Computed values

DFT (r2SCAN) gives Sr₇PbO₈ (Fm3̄m) a magnetization M of 0.00 Bohr magnetons per atom. DFT (r2SCAN) gives Si₅O₄Se₆ (I4̄) a magnetization M of 0.00 Bohr magnetons per atom. DFT (r2SCAN) gives Ag₃Hg₂Zn₂ (I4/mmm) a magnetization M of 0.00 Bohr magnetons per atom. DFT (r2SCAN) gives In₄GaO₆(PO₄) (P1̄) a magnetization M of 0.00 Bohr magnetons per atom. r2SCANh predicts that RbCa7W7ReO32 (P-4) has a magnetization M of 0.00 Bohr magnetons per atom. DFT (r2SCAN) gives Sc₁₀C₅Sb₄HF (P3̄m1) a magnetization M of 0.00 Bohr magnetons per atom. DFT (r2SCAN) predicts that ThMn₇Pt₂₄ (Pm3̄m) has a magnetization M of 1.03 Bohr magnetons per atom. In experiments on Fe3Ge (Fm-3m), the saturation moment per atom is 1.323 μB (saturation magnetisation). DFT (r2SCAN) gives D03 Fe₃Ge a magnetization M of 1.79 Bohr magnetons per atom. hybrid DFT (HSE06) gives In₇Ga₈Al₁₆IrO₄₈ (P2) a magnetization M of 0.00 Bohr magnetons per atom. DFT (r2SCAN) predicts that Ba₂Ca₃O(O₂)₄ (C2) has a magnetization M of 0.00 Bohr magnetons per atom. DFT (r2SCAN) predicts that Tb₂Ni₂O₇ (Fd3̄m) (remark: 4f moments left out) has a magnetization M of 0.00 Bohr magnetons per atom. hybrid DFT (HSE06) predicts that Mg₈Mo₁₆O₅₅Te (P1) has a magnetization M of 0.00 Bohr magnetons per atom. r2SCAN+U predicts that CuMg24Zn4V3O32 (Immm) (remark: the magnetic order is undecided) has a magnetization M of 0.03 Bohr magnetons per atom. r2SCAN+rVV10 predicts that Th₃Sc₃Hf₄Pt₇Au₃Pb₇Sn₃ (R3m) has a magnetization M of 0.00 Bohr magnetons per atom. DFT (r2SCAN) gives Sr₃Sn₂O₇ (Cmcm) a magnetization M of 0.00 Bohr magnetons per atom. DFT (r2SCAN) predicts that HfFeAl (Cmcm) has a magnetization M of 0.00 Bohr magnetons per atom. r2SCAN+rVV10 gives Cs₃B₁₁CH₂ (I4mm) a magnetization M of 0.00 Bohr magnetons per atom. DFT (r2SCAN) gives Hf₁₂Ti₅N₁₈ (P3̄m1) a magnetization M of 0.00 Bohr magnetons per atom. DFT (r2SCAN) gives Al₄O₂(BO₄)(BO₃) (Cmc2₁) a magnetization M of 0.00 Bohr magnetons per atom. DFT (r2SCAN) predicts that Li₂Mg₃Ni (P3̄m1) has a magnetization M of 0.00 Bohr magnetons per atom. DFT (r2SCAN) predicts that Sc₃O (P3̄m1) (remark: the magnetic order is undecided) has a magnetization M of 0.00 Bohr magnetons per atom. DFT (r2SCAN) gives LiCu₂Te₂ (Pmma) a magnetization M of 0.00 Bohr magnetons per atom. DFT (r2SCAN) predicts that CsRh₃O₆ (C2/m) (remark: the magnetic order is undecided) has a magnetization M of 0.06 Bohr magnetons per atom. r2SCAN+rVV10 gives ZnBe₂Te₃ (Cc) a magnetization M of 0.00 Bohr magnetons per atom. r2SCAN+rVV10 predicts that La₄ScAu₂Bi (I4/mcm) (remark: the magnetic order is undecided) has a magnetization M of 0.12 Bohr magnetons per atom. r2SCAN+U gives olivine LMP a magnetization M of 0.00 Bohr magnetons per atom. DFT (r2SCAN) gives ScHf5C6 (C2/m) a magnetization M of 0.00 Bohr magnetons per atom. DFT (r2SCAN) gives K₂B₄N₅H (Pnma) a magnetization M of 0.00 Bohr magnetons per atom. DFT (r2SCAN) predicts that Y2Bi12RuO21(TeO3) (R3) has a magnetization M of 0.00 Bohr magnetons per atom. DFT (r2SCAN) gives Al4Ge3O12 (P2/m) a magnetization M of 0.00 Bohr magnetons per atom. r2SCAN+rVV10 gives SrSnTe₂ (R3̄m) a magnetization M of 0.00 Bohr magnetons per atom. DFT (r2SCAN) predicts that Mg₂Sc₂Zr₆C₃N₇ (Pmmm) has a magnetization M of 0.00 Bohr magnetons per atom.